formula  experiment  method  density [g/cm³]  mean distance to the nearest neighbour [Å]  lattice constant a [Å]  mean distance from the Lu site to its 6 nearest neighbours [Å]
rock-salt lutetium monoselenide  a = 5.576 Å (diffraction)  DFT (PBE)  9.370  2.823  5.646  2.823